Benchmark for Nb9Mn2Ge8 (Pnma)

Volume: calculated: DFT (r2SCAN) 16.41 Å³/atom | experiment: 16.22 Å³/atom (diffraction)